Computed values

At the PBEsol+U level, rhombohedral IrNiO6Sr3 in R-3c shows a strongest infrared line wavenumber of 559 cm-1, an infrared intensity IIR of the strongest IR-active phonon of 1660 km/mol, a total intensity of the IR-active modes of 6607 km/mol and a maximum polar-mode LO frequency ωLO of 628 cm-1.

According to DFT (r2SCAN), AlTaO4 in C2/m (at 600 K) has a phononic part of the thermal conductivity for heat flow along the crystallographic a axis of 6.7 W/(m K), a lattice thermal conductivity along [010] of 10 W/(m K) and a c-axis lattice thermal conductivity of 7.0 W/(m K).

At the DFT (r2SCAN) level, tetragonal BiCuOSe in P4/nmm shows a pressure shift rate of the highest-frequency vibrational mode of 5.6 cm-1/GPa, a −d ln ω_max/d ln V of 1.13, a lowest mode gamma of vibrations at 50 cm-1 or higher of 0.9 and a bulk modulus (K) of 85 GPa. Experimentally, it has a bulk modulus of 83 GPa (powder, synchrotron XRD in diamond anvil cell).

According to DFT (r2SCAN), cubic Pb in Fm-3m has an ωp of 9.4 eV, an RMS Fermi speed of 1.46 ×10⁶ m/s, a N_↑(EF) + N_↓(EF) of 0.49 per eV per atom, an electron–phonon mass-enhancement parameter λ of 1.63, a transport electron-phonon coupling constant of 1.47 and a phonon energy at 50% of the integrated transport EPC strength λtr of 4.6 meV. When it is measured, the plasma energy is 7.36 eV (from a Drude fit to permittivity) and the electron–phonon coupling constant is 1.55 (inversion of superconducting tunnelling spectra).